Computed values

According to HSE06@PBE, rhombohedral InAlPAs (R3m) (+1% biaxial strain in the (0001) plane) has a calculated lowest direct band-gap energy E$_{dir}$ of 1.510 eV. According to LDA, monoclinic BaLa$_{2}$HfO$_{6}$ (P2$_{1}$/c) has a calculated lowest direct band-gap energy E$_{dir}$ of 3.745 eV. According to HSE06, Sb2Ge2Se2S3 (P3m1) has a calculated lowest direct band-gap energy E$_{dir}$ of 0.545 eV. At the r²SCAN+rVV10 level, hexagonal Ge$_{3}$Si (P$\bar{6}$m2) (+2% uniaxial strain along [0001]) shows a calculated lowest direct band-gap energy E$_{dir}$ of 0.709 eV. In the lab, unstrained K0.5Bi0.5TiO3 (alloy, P4mm) shows an optical gap of 3.01 eV (ceramic, direct-gap Tauc plot, UV-visible Tauc plot). According to r2SCAN, tetragonal KBiTi$_{2}$O$_{6}$ (P4/mmm) (on the lattice of KBiHf2O6) has a calculated lowest direct band-gap energy E$_{dir}$ of 2.172 eV. According to PBEsol, BaSrHfPbO6 (Pmmm) (on the lattice of BaSrHfTiO6) has a calculated lowest direct band-gap energy E$_{dir}$ of 3.178 eV. According to GW (G₀W₀@PBE), orthorhombic SnGeO$_{4}$ (Pmn2$_{1}$) has a calculated lowest direct band-gap energy E$_{dir}$ of 1.967 eV. According to HSEsol, a 2D slab of SnS$_{2}$ (+4% biaxial strain in its plane) has a calculated lowest direct band-gap energy E$_{dir}$ of 2.600 eV. According to HSE06, Sn2GeTe3 (P-3m1) has a calculated lowest direct band-gap energy E$_{dir}$ of 0.378 eV. At the TASK level, cubic Ag$_{2}$LiScCl$_{6}$ (Fm$\bar{3}$m) (at 1.5 GPa) shows a calculated lowest direct band-gap energy E$_{dir}$ of 3.820 eV. In experiments on BP (F-43m), the smallest direct gap is 4.25 eV (film, photo- and electroreflectance). At the PBE0 level, cubic BP shows a calculated lowest direct band-gap energy E$_{dir}$ of 5.125 eV. When MgZn3Te4 (alloy, F-43m) is measured, the band gap is 2.4 eV (UV-vis-NIR transmittance). At the PBE+D3(BJ) level, orthorhombic MgZn$_{3}$Te$_{4}$ (Amm2) shows a calculated lowest direct band-gap energy E$_{dir}$ of 1.273 eV.